Simulation summary

| compound | symmetry | case | functional | remark | result | measured |
|---|---|---|---|---|---|---|
| ZrSi3Ge4 | P3m1 | - | PET-OMat-S (machine-learned potential) | - | volume 23.6 Å³/atom | - |
| diamond cubic Si | Fd-3m | - | SevenNet-l3i5 (machine-learned potential) | without LO-TO splitting | highest-frequency Γ mode without LO–TO splitting 428 cm-1 | highest zone-centre phonon 520.9 cm⁻¹ (Raman) |
| LaFe3B4O12 | R32 | +1.5% (0001) biaxial strain, out-of-plane dimension fixed | PBEsol | not the ground state; doubtful | electron effective mass 6.64 m_e | - |
| Na6BiSbO8 | P2 | under biaxial strain of -3% in the (100) plane | SevenNet-0 (machine-learned potential) | - | strain energy E_s 9.871 meV per atom; mean biaxial stress (tension positive) -4.201 GPa | - |
| BaCaVO4 | I4mm | - | revTPSS | - | net magnetic moment μ 0.12 Bohr magnetons per atom | - |
| Zn2As2O7 | C2/m | - | PBE+D3(BJ) | - | electron effective mass 0.27 m_e | - |
| ZnMnSeTe | R-3m | with the lattice vectors of CdMnSeTe | PBE | doubtful: it relaxed to a cell whose proportions differ from the given one's by over 8% | near-Fermi-level density of states (DOS, window half-width ≈ 0.2 eV) 0.346 states/eV per atom; spin polarisation near the Fermi level 32.96 %; largest atomic spin magnetic moment 4.854 Bohr magnetons | - |
| LiCdPO4 | Pnma | - | revPBE | doubtful: it includes the strain energy of another functional's geometry | E_form -1.85 eV atom⁻¹ | - |
| Mg3Zn5O8 | Amm2 | - | HSE06@PBE | - | theoretical lowest direct bandgap 3.362 eV | - |
| SnCdO2 | - | atomically thin sheet | PBE | doubtful | EA 2.01 eV | - |
| Cu2CdSn | P-6m2 | under biaxial strain of +2.4% in the (11-20) plane | PBEsol | - | volume 18.0 Å³/atom | - |
| Ca3PSb | Pmm2 | under biaxial strain of -1.5% in the (010) plane | PBEsol | - | volume 33.0 Å³/atom | - |
| InGa3AlNAs4 | Cm | - | r2SCAN | - | E_form -0.39 eV atom⁻¹ | - |
| wurtzite GaN | P63mc | - | HSE06@PBE | - | theoretical energy band gap 3.20 eV | band gap 3.4 eV (2H) |
| Pb2MoO5 | C2/m | - | SevenNet-l3i5 (machine-learned potential) | - | volume 18.7 Å³/atom | volume 17.19 Å³/atom (293 K, diffraction) |
| Sn2Si4C5Ge | P3m1 | +3.6% (10-10) biaxial strain, out-of-plane dimension fixed | PBEsol | - | near-Fermi-level density of states (DOS, window half-width ≈ 0.4 eV) 0.161 states/eV per atom; strain energy E_s 37.28 meV per atom; mean biaxial stress (tension positive) 11.41 GPa | - |
| In3AlN4 | Cm | under biaxial strain of -0.75% in the (001) plane | PBEsol | - | directional harmonic mean hole mass ⟨1/m_h*⟩⁻¹ 0.186 m_e; strain energy E_s 1.201 meV per atom; mean biaxial stress (tension positive) -1.779 GPa | - |
| GeSi2O6 | C2 | under biaxial strain of +2% in the (001) plane | PBE | - | electron effective mass 0.55 m_e | - |
| Fe2RhCo | P4/mmm | [100]–[001] shear strain: +2.25% | PBE | - | near-Fermi-level density of states (DOS, window half-width ≈ 0.2 eV) 0.805 states/eV per atom; average electron speed at the Fermi level 2.940 10⁵ m/s; spin polarisation near the Fermi level -65.81 %; largest atomic spin magnetic moment 2.952 Bohr magnetons | - |
| Co4GeSi3 | R3 | under an applied pressure of 4 GPa | SevenNet-0 (machine-learned potential) | - | volume 11.0 Å³/atom | - |
| TiMo | Pmm2 | - | PBE | - | volume 16.1 Å³/atom | - |
| Ta5TiC6 | Cmmm | - | PBEsol | - | volume 10.8 Å³/atom | - |
| ZrTiO4 | I-4m2 | +2.4% [110] uniaxial strain | PET-OMAD-S (machine-learned potential) | - | volume 12.8 Å³/atom | - |
| TiTaCN | P4/mmm | - | PBE | - | minimum optical phonon frequency ω_min at the Γ point (imaginary modes negative) 209.2 cm-1 | - |
| YNbO4 | P-4m2 | - | PBEsol | - | directional harmonic mean hole mass ⟨1/m_h*⟩⁻¹ 1.493 m_e | - |
| Zr6CN3 | R3 | under biaxial strain of -1.5% in the (0001) plane | PBE | - | volume 14.5 Å³/atom | - |
| Fe6GeSi | P4/mmm | - | PBEsol | - | net magnetic moment μ 1.54 Bohr magnetons per atom | - |
| Zn3P2 | Ia-3 | - | HSE06 | - | theoretical lowest direct bandgap 1.115 eV | Zn3P2 (P42/nmc): band gap 1.5 eV |
| bcc Ni | - | - | PBEsol | - | volume 10.5 Å³/atom | Ni (Fm-3m): volume 10.94 Å³/atom (293 K, diffraction) |
| Fe3NiB2 | Fmm2 | - | AM05 | - | net magnetic moment μ 0.99 Bohr magnetons per atom | - |
| BiGaN2 | P3m1 | - | PBEsol | - | volume 15.7 Å³/atom | - |
| Pb4Zn2SeTe5 | Pm | -2.4% biaxial strain in the (010) plane, other dimensions held | PBE | - | average nearest-neighbor distance 2.834 Å; shortest Zn nearest-neighbour distance 2.589 Å; d_max from Zn to its first coordination shell 2.719 Å | - |